Relaxed structures from a DFT study of α-Ga2O3 (R-3c) with H on 4.17% of the O sites (2.6×10²¹ cm⁻³); periodic array of neutral dopants, at the undoped r2SCAN lattice

They can include metastable forms, forms that only their symmetry keeps from distorting, and reference structures, such as a clean host or a free molecule. Many lattices were held, and may come from another functional.

A doped cell (Ga16HO23), relaxed in r2SCAN on the undoped crystal's lattice:
{"group": "C2", "cell": {"a": 10.652, "b": 9.971, "c": 7.295, "beta": 95.18}, "sites": [["Ga", "4c", 0.1049, 0.7498, 0.8942], ["Ga", "4c", 0.105, 0.751, 0.3948], ["Ga", "4c", 0.1053, 0.2491, 0.3936], ["Ga", "4c", 0.1123, 0.2593, 0.8892], ["Ga", "4c", 0.1437, 0.5, 0.1079], ["Ga", "4c", 0.1445, 0.9993, 0.6057], ["Ga", "4c", 0.1445, 0.5017, 0.6015], ["Ga", "4c", 0.1453, 0.0008, 0.1049], ["H", "2a", 0, 0.0705, 0], ["O", "2a", 0, 0.5976, 0], ["O", "2b", 0, 0.3997, 0.5], ["O", "2b", 0, 0.9018, 0.5], ["O", "4c", 0.0733, 0.3199, 0.1463], ["O", "4c", 0.074, 0.172, 0.6582], ["O", "4c", 0.0759, 0.6747, 0.6514], ["O", "4c", 0.0763, 0.8256, 0.1514], ["O", "4c", 0.1735, 0.0758, 0.3505], ["O", "4c", 0.1736, 0.5758, 0.3485], ["O", "4c", 0.1752, 0.4305, 0.8471], ["O", "4c", 0.1762, 0.9232, 0.8475], ["O", "4c", 0.2479, 0.1534, 0.9975], ["O", "4c", 0.2488, 0.3476, 0.5007]]}
